DFT results

| Formula | Space group | Case | experiment | Functional | Remark | Result |
|---|---|---|---|---|---|---|
| Ag₃Ni₅ | Cmmm, no. 65 | - | - | DFT-PBEsol | - | E_f 0.27 eV atom⁻¹ |
| MoBaSe₃ | P6₃/mmc, no. 194 | - | - | LAK | doubtful: it includes the strain energy of another functional's geometry | E_f -1.17 eV atom⁻¹ |
| MnSn₂ (manganese distannide) | I4/mcm, no. 140 | +1.6% [001] uniaxial strain | - | v2-sregTM | - | total magnetic moment per atom 0.73 μ_B/atom |
| ordered Mg₀.₅Zn₀.₅ZrPt₂ | R3m, no. 160 | R3m site ordering, fraction of unlike pairs = 50% | - | DFT-HSE06 | doubtful: it includes the strain energy of another functional's geometry | total energy with respect to the R3̄m configuration with 100% unlike-atom pairs 56.68 meV per atom |
| Ta4SiC5 | R3m | - | - | r²SCAN+rVV10 | - | mass density 10.58 g/cc; mean nearest-neighbor separation 1.986 angstrom; unit-cell parameter a 3.133 angstrom; c lattice constant 44.98 angstrom; mean radius of the first coordination shell around the tantalum site 2.134 angstrom |
| C₁₈H₁₄O₂S₂ | P1̄, no. 2 | pressure: 4 GPa | - | SCC-DFTB+LJ (tight binding) | doubtful | directionally averaged hole effective mass (harmonic mean) 2.637 mₑ |
| NiCo₆Ti₅ | Immm, no. 71 | - | - | DFT-r2SCAN | - | distance from Ni to its farthest first-shell neighbor 2.654 angstrom |
| CuF₂ (copper difluoride) | Pa3̄, no. 205 | - | CuF2 (P21/c): formation enthalpy -543 kJ/mol (298 K) | DFT-r2SCAN | - | E_f -1.75 eV atom⁻¹ |
| VMgF₆ | C2/m, no. 12 | C2/m site ordering, fraction of unlike pairs = 56% | - | DFT-HSE06 | - | theoretical E_g 3.01 eV |
| wurtzite mercury(II) selenide | - | - | HgSe (F-43m): volume 27.98 Å³/atom (diffraction) | DFT-r2SCAN | - | V/N 29.6 Å³/atom |
| YCa₃NP₂ | Immm, no. 71 | +1.5% [001] uniaxial strain | - | DFT-HSE06 | - | theoretical E_g 1.38 eV |
| NiAl | C2/m, no. 12 | under biaxial strain of +1.5% in the (001) plane | unstrained NiAl (B2, Pm-3m): density 5.96 g/cm³ | DFT-r2SCAN | - | unit-cell parameter a 11.70 angstrom; b lattice parameter 4.009 angstrom; c lattice constant 6.576 angstrom; mass density 5.523 g/cc; mean nearest-neighbor separation 2.405 angstrom; minimum first-shell distance around Ni 2.383 angstrom |
| NiV₆Ge | Pm3̄, no. 200 | - | - | DFT-PBEsol | - | E_f -0.24 eV atom⁻¹ |
| VSi | Fm3̄m, no. 225 | - | - | MS2 | - | DOS near E_F (about ±0.2 eV) 0.916 states/eV per atom; average electron speed at the Fermi level 4.022 10⁵ m/s; energy relative to the P213 phase 507.3 meV per atom |
| Au₃Pt₄Mn₂Fe₃ | P2/m, no. 10 | - | - | DFT-PBEsol | - | mass density 15.79 g/cc; mean nearest-neighbor separation 2.663 angstrom; unit-cell parameter a 5.448 angstrom; b lattice parameter 3.890 angstrom; c lattice constant 8.597 angstrom; conventional-cell β 107.9 deg |
| Al₄Au₃Ba₂As | P4̄m2, no. 115 | - | - | DFT-r2SCAN | - | mass density 7.659 g/cc; mean nearest-neighbor separation 2.819 angstrom; unit-cell parameter a 4.651 angstrom; c lattice constant 10.51 angstrom; mean radius of the first coordination shell around the aluminum site 2.664 angstrom |
| MoTa₄Zr | Amm2, no. 38 | under biaxial strain of -1.5% in the (010) plane | - | CHGNet 0.3.0 (machine-learned potential) | - | V/N 18.5 Å³/atom |
| Ge₅Si₄C | Imm2, no. 44 | under biaxial strain of +0.5% in the (001) plane | - | DFT-r2SCAN | - | unit-cell parameter a 3.785 angstrom; b lattice parameter 3.786 angstrom; c lattice constant 26.75 angstrom; mass density 4.223 g/cc; mean nearest-neighbor separation 2.295 angstrom; minimum first-shell distance around Ge 2.357 angstrom |
| C10H4F3NO2S | P21/c | - | - | optB88-vdW | - | theoretical min. direct gap 2.787 eV |
| Zr | Fm-3m | - | - | rMS-RPBEl | - | DOS near E_F (about ±0.2 eV) 1.478 states/eV per atom; average electron speed at the Fermi level 4.831 10⁵ m/s |
| CO₂ (carbon dioxide) | Pnma, no. 62 | input space group Pnma, No. 62 | CO2 (Pa-3): volume 14.82 Å³/atom (150 K, diffraction) | HSE06+D3 | doubtful: two programs disagree under rVV10 | V/N 15.3 Å³/atom |
| ordered Hf₀.₅Zr₀.₂₅Ti₀.₂₅O₂ | P4̄2m, no. 111 | - | - | DFT-PBEsol | - | unit-cell parameter a 5.024 angstrom; c lattice constant 5.036 angstrom; mass density 8.152 g/cc; mean nearest-neighbor separation 1.989 angstrom; minimum first-shell distance around Zr 2.098 angstrom; distance from Zr to its farthest first-shell neighbor 2.306 angstrom |
| InTi₂BaO₆ | Cm, no. 8 | in the unit cell of BaTi₂AlO₆ | - | AM05 | - | total magnetic moment per atom 0.08 μ_B/atom |
| 1T-titanium(IV) selenide | - | ε = +1.5% along [11̄00], all other strain components zero | unstrained TiSe2 (P-3m1): refractive index 5.92 | DFT (LDA) | - | power reflection coefficient at 589 nm 29.67 %; refractive index at 589 nm 2.261; optical extinction coefficient at a wavelength of 589 nm 1.492; refractive index at 193 nm 0.986; optical extinction coefficient at a wavelength of 193 nm 1.336 |
| Pd₂Ni₂Pt₄Zn | Imm2, no. 44 | - | - | DFT-HSE06 | - | E_f -0.35 eV atom⁻¹ |
| Bi₂Sr₃O₄Te₂ | R3̄m, no. 166 | - | - | SevenNet-l3i5+D3(BJ) (machine-learned potential) | without LO-TO splitting | highest optical phonon frequency at Γ 389 cm^-1 |
| ZnNi₄Hf | F4̄3m, no. 216 | - | - | PET-OMat-S (machine-learned potential) | - | E_f -0.43 eV atom⁻¹ |
| Mo₂W₃Ta₃ | Immm, no. 71 | - | - | DFT-PBEsol | without LO-TO splitting | highest optical phonon frequency at Γ 242 cm^-1 |
| Be₃Pb₃S₂Se₄ | Cm, no. 8 | +0.75% [010] uniaxial strain | - | DFT-HSE06 | - | theoretical min. direct gap 2.001 eV; median optical transition energy 5.216 eV |
| Ni₂PtFe₆ | P3̄m1, no. 164 | - | - | EAM (force field) | - | frequency of the lowest Γ-point optical mode (negative values denote imaginary frequencies) 30.47 cm^-1 |
| In₄Se₃S₂ | C2/m, no. 12 | - | - | DFT-PBEsol | - | E_f -0.51 eV atom⁻¹ |
| Ga₂In₂BAs₅ | R3m, no. 160 | under biaxial strain of -4.5% in the (0001) plane | - | DFT-PBEsol | - | V/N 21.5 Å³/atom |